| crystal | space group | system | functional | remark | highest Γ-point phonon frequency [cm^-1] | experiment |
|---|---|---|---|---|---|---|
| AuBa4CuMg2Sn4 | No. 44 | - | r2SCAN | without LO-TO splitting | 273 | - |
| hexagonal CrSi2 | - | -2% biaxial strain in the (0001) plane | PBEsol | without LO-TO splitting | 500 | unstrained CrSi2 (P6422): highest zone-centre phonon 456 cm⁻¹ (single crystal, 295 K, circularly polarised Raman) |
| BaAu2P4 | Fddd | -1% biaxial strain in the (010) plane | PET-MAD-S 1.6 (machine-learned potential) | without LO-TO splitting | 444 | - |
| O5Ta2 | No. 65 | started as P2/m | r2SCAN | without LO-TO splitting | 859 | - |